MoP (P-6m2), -1.6% biaxial strain in the (0001) plane by PET-MAD-S 1.6 (machine-learned potential) → strain-induced change in total energy 8.134 meV/atom, mean in-plane stress σ∥ (positive = tensile) -5.653 GPa
WSiGe (P3₂12), -0.75% uniaxial deformation along [0001] by r²SCAN → ⟨ε⊥⟩ 0.236 %
Zn₅S₂Se₂Te (R3m) by Stillinger-Weber (force field) → average volume per atom 22.9 Å³ per atom
ordered WSe₀.₅Te₁.₅ (P3m1) by GW (G0W0@PBE) (remark: doubtful) → calculated minimum direct energy gap 1.302 eV
NbTiN₂ (P4/mmm), in the unit cell of HfTiN₂ by LDA → DOS near EF (about ±0.2 eV) 0.476 states/eV per atom, Fermi-surface average of vF 7.688 10⁵ m/s
YGa₂N₃ (Cm), under an applied pressure of 2.5 GPa by WC → calculated minimum direct energy gap 1.386 eV
Mn₂Ni₄InGa (R-3m), under uniaxial strain of -3.6% in the [1-100] direction, other dimensions fixed by r²SCAN → calculated E_gap 0.00 eV
In₃P₂As (C222) by GFN1-xTB (tight binding) → Hill shear modulus 21.03 GPa, E_VRH 56.73 GPa, Hill-averaged Poisson ratio 0.349, Vickers hardness predicted by an empirical model 3.176 GPa, longitudinal wave velocity of the polycrystalline aggregate 4.285 km/s, vt (polycrystal) 2.066 km/s
GaSe (C2/m) by optB88-vdW → softest optical mode frequency at q = 0 (negative if unstable) 102.5 cm^-1
BaAg₂ZrTe₄ (Cmm2), +1% uniaxial deformation along [010] by GGA-PBE → electron effective mass m* 0.52 m_0
In3Ga2P3As2 (Imm2), +1.5% biaxial strain in the (010) plane by r²SCAN → average volume per atom 25.0 Å³ per atom
ordered W₀.₂₅Mo₀.₇₅Se₂ (Pmm2) by PBE+D3(BJ) → calculated minimum direct energy gap 1.036 eV
TaNbP2 (Imm2), +0.8% biaxial strain in the (001) plane by SevenNet-l3i5 (machine-learned potential) → softest optical mode frequency at q = 0 (negative if unstable) 127.9 cm^-1
KSr₂AsI₂ (P-6m2) by GGA-PBE → K0 22 GPa
ScInAlN3 (Cm), -3.6% biaxial strain in the (001) plane by GGA-PBEsol → strain-induced change in total energy 29.38 meV/atom, mean in-plane stress σ∥ (positive = tensile) -10.24 GPa
rock-salt NbC by PET-OMAD-S (machine-learned potential) → average volume per atom 11.0 Å³ per atom; vs observed: volume 11.16 Å³/atom (diffraction)